[r2SCAN] ScAsS₂ [P1, triclinic]: V/N = 24.2 A^3/atom
[optB86b-vdW] In3Al2N2P3 [R3m], +2.4% uniaxial strain along [1-100]: V/N = 19.7 A^3/atom
[HSE06] Mg₄CuGa [I422, tetragonal]: V/N = 19.4 A^3/atom
[rigid-ion Morse (force field)] Sr2GeO4 [Ama2], -1% biaxial strain in the (010) plane: V/N = 16.2 A^3/atom
[PBEsol] NaLiCa2SbP [Pm]: V/N = 27.0 A^3/atom
[r2SCAN] PtPd₆Ag [Fm3̄m, cubic]: V/N = 15.2 A^3/atom
[PET-OMAD-S (machine-learned potential)] BaAgBi [P6̄m2, hexagonal]: V/N = 32.7 A^3/atom [measured: BaAgBi (P63/mmc): volume = 32.39 Å³/atom (diffraction)]
[rigid-ion Morse (force field)] Ba₂GeO₄ (barium orthogermanate) [Fddd, orthorhombic]: V/N = 18.9 A^3/atom
[MS0] SrZn₂GaSi [I4mm, tetragonal], +2.4% strain applied along the [100] axis: V/N = 19.7 A^3/atom
[HSE06] RuPtRhAl₃ [Amm2, orthorhombic]: V/N = 14.1 A^3/atom
[r2SCAN] CoPd₈ [I4/mmm, tetragonal]: V/N = 14.6 A^3/atom
[HSE12s+SOC] RuPt₂Al₄ [R3̄m, rhombohedral]: V/N = 14.9 A^3/atom
[HSE06] TiRh5 [Cmmm], -2% uniaxial strain along [001]: V/N = 13.6 A^3/atom
[r2SCAN] vacancy-ordered double perovskite Cs₂RuBr₆: V/N = 34.5 A^3/atom
[PET-MAD-S 1.6 (machine-learned potential)] YZrCu₂Al₂ [P6̄m2, hexagonal]: V/N = 18.4 A^3/atom
[SevenNet-l3i5 (machine-learned potential)] NbW [Cmmm, orthorhombic]: V/N = 17.1 A^3/atom
[LDA] ilmenite-type MgGeO3 [R-3]: V/N = 9.5 A^3/atom [measured: volume = 9.67 Å³/atom (diffraction)]
[HSE06] L10 VPt: V/N = 13.8 A^3/atom [measured: volume = 14.08 Å³/atom (diffraction)]
[PET-MAD-S 1.6 (machine-learned potential)] Y₃PdAg₂ [P4/mmm, tetragonal]: V/N = 23.1 A^3/atom
[r2SCAN] α-magnesium hydride [P4₂/mnm, tetragonal]: V/N = 10.0 A^3/atom [measured: volume = 10.27 Å³/atom (diffraction)]
[rigid-ion Morse (force field)] SrMgTi2SnO8 [Cm]: V/N = 13.4 A^3/atom
[r2SCAN+D3(BJ)-ATM] YAuO₂ [R3̄m, rhombohedral]: V/N = 16.4 A^3/atom
[r2SCAN] VZn2Ga [P4/mmm]: V/N = 13.7 A^3/atom
[r2SCAN] Rb₂TlRhF₆ [Fm3̄m, cubic]: V/N = 18.8 A^3/atom